Simulation summary

Calculations on KBiTi₂O₆ (No. 225) (on the lattice of KBiHf2O6) with r2SCAN meta-GGA yield a mean NN distance of 2.223 angstrom and a mean Ti-site bond distance (CN = 6) of 2.053 angstrom.

Calculations on NbP (No. 109) (+0.5% biaxial strain in the (001) plane) with DFT (PBEsol) yield a unit-cell parameter a of 3.335 angstrom, a c-axis lattice parameter of 11.22 angstrom, a calculated density of 6.590 g/cm³, a mean NN distance of 2.519 angstrom, a minimum distance from P to its nearest neighbors of 2.519 angstrom and a longest P–X distance (X = first-shell neighbor) of 2.531 angstrom. In the lab, unstrained NbP (NbAs type, I41md) shows a = 3.33, c = 11.38 Å. In the lab, unstrained NbP (tetragonal, I41md) shows a density of 6.5 g/cm³ (298 K).

Calculations on GaVAs2I2 (Cm) with PBE+D3(BJ) yield an E_f of -0.26 eV per atom.

With DFT (PBE), we obtain for S2MoO9 (P4/mmm) a mean density of states in a window of roughly ±0.4 eV centred on EF of 0.340 states/eV per atom.

With r2SCAN+rVV10, we obtain for Ge2InSbTe5 (P3m1) (-0.8% uniaxial strain along [1-100]) a mean transverse normal strain of 0.298 %.

With PET-OMat-S (machine-learned potential), we obtain for beta-Fe₂PO₅ (No. 141) (+0.5% uniaxial strain along [110]) a cell volume per atom of 11.5 Å³ per atom. In experiments on unstrained Fe2PO5 (I41/amd), the volume is 11.08 Å³/atom (293 K, diffraction).

With DFT (PBEsol), we obtain for FePtNi2 (R-3m) (-1% uniaxial strain along [0001]) a cell volume per atom of 12.0 Å³ per atom.

Calculations on LiInAsCl (No. 160) with MACE-MPA-0 (machine-learned potential) yield a Hill-averaged shear modulus GH of 14.52 GPa, a Hill Young's modulus EH of 36.99 GPa, a c11 of 58.06 GPa, a c12 of 22.05 GPa, a c13 of 10.06 GPa and a c33 of 48.04 GPa.